First-principles data

- NiSO4 (nickel(II) sulfate) [No. 63]: HSEsol calculated band gap 4.9 eV
- LiSrAl3N4 (strontium lithium nitridoaluminate) [No. 2]: HSE calculated band gap 4.1 eV; vs experiment: optical gap 4.7 eV
- Bi12GeO20 [I23]: r2SCAN0 calculated band gap 4.7 eV; vs experiment: optical gap 3.0 eV (approximate absorption edge)
- vacancy-ordered double perovskite rubidium hexabromostannate [No. 225], on the r2SCAN+rVV10 structure: CAM-B3LYP calculated band gap 4.9 eV
- wurtzite-stannite Cu2CdSiS4: r2SCAN+D3 calculated band gap 1.5 eV; vs experiment: band gap 2.45 eV (wurtz-stannite, 300 K, indirect)
- fluorite urania: r2SCAN+U calculated band gap 1.2 eV; vs experiment: band gap 2.1 eV
- CsSnI3 (cesium tin iodide) [No. 62], on the r2SCAN+rVV10 structure: HSE (remark: it relaxed far from the starting structure) calculated band gap 1.1 eV
- Cd4As2Br3 [No. 205], on the r2SCAN+rVV10 structure: r2SCAN with spin-orbit coupling calculated band gap 1.5 eV
- MnBr2 (manganese bromide) [No. 164]: BEEF-vdW calculated band gap 2.3 eV; vs experiment: MnBr2 (P-3m1): band gap 4.4 eV (film, 1 layer, 1.7 K, scanning tunnelling spectroscopy)
- LiGaSe2 (LGSe) [No. 33], on the r2SCAN structure: G0W0 from HSE06 calculated band gap 4.0 eV; vs experiment: band gap 3.3 eV (powder, diffuse reflectance)
- CsCl-type TlBr [Pm-3m]: B3LYP calculated band gap 3.3 eV; vs experiment: band gap 2.8 eV
- pyrochlore silver antimonate: PBE0 calculated band gap 2.9 eV; vs experiment: band gap 2.3 eV (powder, spectroscopic ellipsometry)
- pyrite-type osmium disulfide: PBE+D3 calculated band gap 0.0 eV; vs experiment: optical gap 2.0 eV (298 K)
- Hg3Se2Br2 [C2/m], on the r2SCAN+rVV10 structure: PBEsol-1/2 calculated band gap 2.4 eV; vs experiment: band gap 2.22 eV (direct)
- rhombohedral cesium germanium triiodide, on the r2SCAN+rVV10 structure: PBE0 calculated band gap 1.6 eV; vs experiment: band gap 1.53 eV
- rutile nickel(II) fluoride: HSE calculated band gap 6.0 eV; vs experiment: band gap 9.0 eV